compound; symmetry; system; theory; remark; result; experiment
AlNbO4; P2/c; -; MACE-MPA-0 (machine-learned potential); -; mean atomic volume 10.5 Å³ per atom; -
KAcCl4; Fd-3m; -; PBEsol; -; average electron effective mass 0.99 m₀; -
Re5Ga; Cmmm; -; PBEsol; -; Debye temperature from elastic wave velocities 279.8 K; -
beta-Mg2P2O7; -; -; PBEsol; -; ΔHf -2.65 eV/atom; -
Ni2CuSe6; C2/m; -2% strain applied along the [010] axis; r2SCAN; doubtful: it relaxed to a cell whose proportions differ from the given one's by over 8%; mean atomic volume 18.9 Å³ per atom; -
CH4N2Se; P-421m; +2% biaxial strain in the (001) plane; MACE-MPA-0+D3(BJ) (machine-learned potential); -; "strain energy 0.760 meV atom⁻¹; average of the two in-plane principal stresses (tension taken as positive) 0.397 GPa"; -
Nb5Si3; I4/mcm; (110) plane strained biaxially by -3.6%; SOGGA; -; electronic density of states near the Fermi level (within about 0.4 eV) 0.428 states/eV per atom; -
TiNi2Al5; P2/m; -; rMS-RPBEl; -; mean atomic volume 14.3 Å³ per atom; -
VPdAu; Pmmm; -1% strain applied along the [001] axis; PET-OMat-S (machine-learned potential); -; mean atomic volume 15.2 Å³ per atom; -
CaH2F4; Fddd; -; PET-MAD-S 1.6 (machine-learned potential); -; bulk modulus B 63 GPa; -
Pb2RuTaO6; P4/mmm; (110) plane strained biaxially by -1%; PBEsol; -; "electronic density of states near the Fermi level (within about 0.2 eV) 0.316 states/eV per atom; spin polarization ratio near the Fermi energy -36.61 %; max. atomic spin moment ms 0.538 Bohr magnetons; strain energy 2.513 meV atom⁻¹; average of the two in-plane principal stresses (tension taken as positive) -2.947 GPa"; -
ScSb3Se4Te2; Cm; -3% strain applied along the [010] axis; revPBE0; -; theoretical smallest valence-to-conduction band gap at the same k-point 1.915 eV; -
Mg2C3; C2/m; -; HSE06; -; ΔHf 0.17 eV/atom; Mg2C3 (Pnnm): formation enthalpy 79.5 kJ/mol (298 K)
Hf3RhCo4Ir4; P2/m; same cell size and shape as Ti3RhCo4Ir4; r2SCAN; doubtful: the cells may be in different spin or electronic states, so their differences needn't come from the stated change; electronic density of states near the Fermi level (within about 0.4 eV) 0.898 states/eV per atom; -
Mg5Sc3; I4/mmm; -; r2SCAN; -; mean atomic volume 22.9 Å³ per atom; -
C2H10N2O5; P21212; -; HSE06+D3(BJ); -; mean atomic volume 8.0 Å³ per atom; volume 8.12 Å³/atom (diffraction)